In the lab, unstrained LiNbO3 (R3c) shows a band gap of 4.0 eV (approximate). Calculations on LiNbO3 (C2/m, monoclinic) (+1.6% uniaxial strain along [100]) with SCAN yield a calculated band-gap energy of 4.1 eV.

With DFT (PBE), we obtain for Si2TaTi (Pm, monoclinic) a calculated band-gap energy of 0.0 eV.

With DFT (PBE), we obtain for AgO3Sc (P63cm, hexagonal) a calculated band-gap energy of 0.0 eV.

Calculations on a sheet of PbTiBr6 with HSE06 hybrid DFT yield a calculated band-gap energy of 2.4 eV.

With DFT (PBE), we obtain for AsBaCaLuO6 (P42/mmc, tetragonal) (-1% biaxial strain in the (001) plane) a calculated band-gap energy of 3.2 eV.

With AM05, we obtain for LiMn2S4 (Fd-3m, cubic) (-2.25% uniaxial strain along [110]) a calculated band-gap energy of 0.0 eV.

Experimentally, N4Si3 (amorphous) has a band gap of 5.0 eV (approximate value). Calculations on β-N4Si3 with HSE06 hybrid DFT yield a calculated band-gap energy of 5.7 eV.

With HSE06 hybrid DFT, we obtain for a two-dimensional crystal of S4Se2W3 a calculated band-gap energy of 2.2 eV.

Calculations on GeSnS2 (P4mm) with DFT-LDA yield a calculated band-gap energy of 0.0 eV.

With DFT (PBE), we obtain for Mg5Zn3S8 (R3m) a calculated band-gap energy of 0.7 eV.

Calculations on GeMg2N4Si (I-4, tetragonal) (at 5 GPa) with HSE06@PBE yield a calculated band-gap energy of 4.8 eV.

With SCAN, we obtain for Ag2As2Ba (I4/mmm, tetragonal) a calculated band-gap energy of 0.0 eV.

With r2SCAN meta-GGA, we obtain for BeCdNI (P3m1) (at 5 GPa) a calculated band-gap energy of 1.1 eV.

With DFT-LDA, we obtain for a two-dimensional crystal of MoO3 a calculated band-gap energy of 1.8 eV.

Experiment gives LaO7RbTa2 (P4/mmm) an optical gap of 3.88 eV (roughly, at an unstated temperature, from a Tauc plot, on a powder). Calculations on Dion–Jacobson LaO7RbTa2 (+2% biaxial strain in the (110) plane) with HSE06@PBE yield a calculated band-gap energy of 4.1 eV.

Calculations on a two-dimensional crystal of GeSb2Se4 (+2% biaxial strain in its plane) with DFT-LDA yield a calculated band-gap energy of 0.0 eV.

Experiment gives unstrained InP (F-43m) a band gap of 1.42 eV. Calculations on zinc-blende InP (F-43m) (+2% biaxial strain in the (001) plane, other dimensions held) with HSE06 hybrid DFT yield a calculated band-gap energy of 1.0 eV.

With DFT (PBE), we obtain for C4Ta2TiV (C2/m, monoclinic) (+1.2% uniaxial strain along [010]) a calculated band-gap energy of 0.0 eV.

Calculations on BiLi2O6V (R3, rhombohedral) with DFT (PBEsol) yield a calculated band-gap energy of 1.2 eV.

With SCAN, we obtain for ThGeSe (I4/mmm) a calculated band-gap energy of 0.0 eV.

With HSE06@PBE, we obtain for GeMg2O6Sn (R3, rhombohedral) (+6.75% shear strain between [1-100] and [0001]) a calculated band-gap energy of 5.2 eV.

With DFT (PBEsol), we obtain for Ta2NbN3 (Cm) (+2% biaxial strain in the (001) plane, other dimensions held) a calculated band-gap energy of 0.0 eV.

Calculations on O4SiTi (Cmmm, orthorhombic) (+0.75% biaxial strain in the (001) plane) with DFT (PBE) yield a calculated band-gap energy of 1.1 eV.

Calculations on Ga2In2P3Sb (Pm, monoclinic) (on the lattice of In2Ga2As3Sb) with DFT (PBEsol) yield a calculated band-gap energy of 0.0 eV.